formula	symmetry	experimental value	theory	result
Cs2BeO2	P21/c, No. 14	-	r2SCAN+rVV10	atomic volume 21.2 Å^3/atom
Ba3Cd2Zn4O9	C2/m, No. 12	-	DFT (LDA)	net magnetic moment μ 0.00 μB/atom
MgSnI4	P2/c	-	G₀W₀@r2SCAN	one-shot GW band gap 3.59 eV
La2ThPO4	P2/m, No. 10	-	DFT-r2SCAN	theoretical density 6.79 g/cm³; atomisation energy per atom 6.93 eV per atom
SrIrO3/AO-terminated BaZrO3 heterostructure at a strain of −1.5%	-	-	PBEsol slabs in finite fields	dead-layer EOT 0.349 Å of SiO₂; EOT 1.74 Å
In2O3: In2O3 with 4 F added and 1 O removed, in charge state −1, structure ad4485	-	-	DFT-r2SCAN	energy difference ΔE with respect to the starting configuration 0.01 eV
1T-stannic selenide	-	volume 25.64 Å³/atom (diffraction)	r2SCAN+rVV10	atomic volume 26.3 Å^3/atom
bulk Si + 1 Sb − 3 Si (q = +1, config. 471916)	-	-	PBEsol	energy difference ΔE with respect to the starting configuration 0.12 eV